DFT results

DFT-r2SCAN predicts that CrCoSi (Pnma) has a computed least direct gap of 0.42 eV. DFT-r2SCAN gives RbFeO₂ (P4₁2₁2) a computed least direct gap of 2.79 eV. DFT-r2SCAN gives CsTaF6 (Fm-3m) a density of 2.97 g/cm³ and a cohesive energy of 5.24 eV/atom. DFT-r2SCAN predicts that CsLi2In2Sn2 (R-3m) has a density of 4.89 g/cm³, an energy above competing phases of -21 meV/atom, a cohesive energy of 2.54 eV/atom and a states at Fermi level of 0.26 per eV per atom. DFT-r2SCAN predicts that MnPd₃Al₂ (P3̄m1) has a computed band gap of 0.00 eV. DFT-r2SCAN gives Rb4CoO2F3 (P21) a largest atomic moment of 2.50 μB, a magnetisation of 0.00 T and a lead of parallel spins over the best other order of -197 meV per magnetic atom. r2SCAN+U+rVV10 predicts that CrF₃ (R3̄c) has a computed least direct gap of 3.60 eV. r2SCAN+U predicts that KCr₃O₈ (P3̄m1) has a density of 2.98 g/cm³. DFT-r2SCAN gives CaNi₂Cd₂Zn (P6/mmm) an energy of formation of -0.17 eV/atom. DFT-r2SCAN gives Gd2FeCoI (P63/mmc) a shear modulus of 24.5 GPa and a Young's modulus of 63 GPa. DFT-r2SCAN predicts that NaMn₄AsSe₃ (Pmm2) has a volume of 27.3 Å³/atom. DD-r2SCANH with spin-orbit coupling gives LiAcS2 (R-3m) a computed band gap of 3.88 eV. DFT-r2SCAN gives Ni₃TlSnS₂ (R3̄m) (remark: the magnetic order is undecided) a net moment of 0.13 μB/atom. DFT-PBE predicts that NaCu₂CrCl₆ (R3̄) has a density of 3.04 g/cm³, an energy above competing phases of 26 meV/atom and a cohesive energy of 3.08 eV/atom. r2SCAN+U predicts that Li₂CrO₃ (P1̄) has a density of 3.25 g/cm³ and an energy above competing phases of 34 meV/atom. DFT-r2SCAN predicts that Sc3MgNi2Si4 (Cm) has a largest atomic moment of 0.07 μB, a magnetisation of 0.02 T, a size of the spin polarisation at Fermi level of 26 % and a lead of parallel spins over the best other order of 1 meV per magnetic atom. DFT-HSE06 predicts that K3Cu3MnF12 (C2/c) has a computed band gap of 3.75 eV. DFT-HSE06 gives PbHfS₃ (Pnma) a computed least direct gap of 2.04 eV. r2SCAN+U gives AuVF₆ (P2/m) a volume of 16.4 Å³/atom. r2SCAN0 predicts that CsLiSO₄ (F4̄3m) has a computed band gap of 8.20 eV. r2SCAN+rVV10 predicts that MoHg₂P₂S₂ (P3̄m1) has a density of 7.12 g/cm³, an energy above competing phases of 26 meV/atom, a cohesive energy of 3.36 eV/atom and a states at Fermi level of 0.11 per eV per atom. DFT-r2SCAN predicts that LiMn₂N₂ (Pc) has a density of 4.70 g/cm³, an energy above competing phases of 82 meV/atom and a cohesive energy of 4.06 eV/atom. r2SCAN+U gives LiCr₂F₆ (P321) a volume of 11.4 Å³/atom. r2SCAN+rVV10 gives FeCl₃ (Cm) a density of 2.87 g/cm³, an energy above competing phases of 45 meV/atom and a cohesive energy of 3.32 eV/atom. Experiment gives FeCl3 (R-3) a cohesive energy of 3.0595 eV per atom (298 K). Experiment gives FeCl3 (hexagonal, R-3) a density of 2.9 g/cm³ (298 K). r2SCAN+rVV10 predicts that Hf₃Ni₃Sb₄ (Amm2) has a net moment of 0.00 μB/atom. HSEsol predicts that Ba₂Al₆S₁₁ (P1) has a computed band gap of 3.14 eV. r2SCAN+rVV10 gives half-Heusler HfPtSn a density of 12.93 g/cm³, an energy above competing phases of -221 meV/atom and a cohesive energy of 6.51 eV/atom. r2SCAN+U predicts that K₂NiPtF₆ (P4/m) has a density of 5.12 g/cm³ and an energy above competing phases of 200 meV/atom. r2SCAN+U gives Li₃Ni₄Al₃O₁₀ (P2/m) a largest atomic moment of 1.66 μB, a magnetisation of 0.00 T and a lead of parallel spins over the best other order of -106 meV per magnetic atom. DFT-HSE06 predicts that TlTaO₄ (I4₁/a) has a net moment of 0.00 μB/atom. r2SCAN+rVV10 predicts that FeOCl (P4₂/m) has an energy of formation of -1.44 eV/atom. In the lab, FeOCl (Pmmn) shows a formation enthalpy of -1.431 eV/atom (powder, 298 K, calorimetry). DFT-r2SCAN predicts that Ra₂LaTaO₆ (C2/m) has a net moment of 0.00 μB/atom.